DFT results

σ-Ta<sub>2</sub>Al in P4<sub>2</sub>/mnm by r2SCAN0 -> lattice constant a 9.894 Å, lattice constant c 5.176 Å [expt.: a = 9.828, c = 5.232 Å (Nb2Al type)]
demicheleite-(Br) (BiSBr) in Pnma, geometry: r2SCAN-rVV10 by evGW0 -> computed band gap 3.00 eV [expt.: band gap = 1.95 eV (experimental value quoted from Springer Materials)]
Fe2P-type Pt2Ge in P-62m by r2SCAN -> lattice constant a 6.734 Å, lattice constant c 3.563 Å [expt.: a = 6.683, c = 3.527 Å (Fe2P type)]
inverse spinel NiFe<sub>2</sub>O<sub>4</sub> in Imma by revPBE+D3 (remark: D3 may have made this false) -> spin moment of Ni 1.40 μB, spin moment of Fe 3.55 μB [expt.: NiFe2O4 (Fd-3m): ordered moment = 2.22 μB (for Ni, octahedral site, neutron diffraction), ordered moment = 4.73 μB (for Fe, octahedral site, neutron diffraction)]
LaNiO2 in P4/mmm by r2SCAN -> volume 13.1 Å³/atom
filled skutterudite PrFe<sub>4</sub>P<sub>12</sub> by r2SCAN -> volume 13.9 Å³/atom [expt.: volume = 14.03 Å³/atom (diffraction)]
MgAgAs-type HfNiSn by r2SCAN+rVV10 -> cohesive energy 5.72 eV per atom
yttrium gold germanide (YAuGe) in P6<sub>3</sub>mc by SCAN -> volume 20.5 Å³/atom [expt.: volume = 20.52 Å³/atom (diffraction)]
Rb<sub>4</sub>Ge(P<sub>2</sub>S<sub>6</sub>)<sub>2</sub> in C2/c by r2SCAN -> volume 28.6 Å³/atom [expt.: volume = 27.35 Å³/atom (293 K, diffraction)]
SbSeI in Pnma, geometry: r2SCAN-rVV10 by G0W0@PBE -> computed least direct gap 2.09 eV
Ba2YCu4O8 in Cmmm by B3LYP -> magnetic moment 0.02 μB/atom
beryllium aluminum oxide (BeAl<sub>2</sub>O<sub>4</sub>) in Pnma by revPBE+D3 -> computed band gap 6.47 eV [expt.: band gap = 9.0 eV (chrysoberyl, single crystal)]
CsSmGeSe<sub>4</sub> in P2<sub>1</sub>2<sub>1</sub>2<sub>1</sub> by MS2 -> lattice constant a 6.784 Å, lattice constant b 7.109 Å, lattice constant c 18.545 Å [expt.: a = 6.707, b = 7.067, c = 18.334 Å (298 K, diffraction, on the paper's own axes)]
corundum-type Mg<sub>4</sub>Ta<sub>2</sub>O<sub>9</sub> by revTPSS -> lattice constant a 5.178 Å, lattice constant c 14.047 Å [expt.: a = 5.161, c = 14.043 Å]
ThOSe in P4/nmm by r2SCANh -> computed least direct gap 1.76 eV [expt.: band gap = 1.65 eV (single crystal, single-crystal optical absorption)]
tetragonal KN<sub>3</sub> by PBE -> formation energy -0.12 eV/atom [expt.: formation enthalpy = 1.381 kJ/mol (thermochemical measurement)]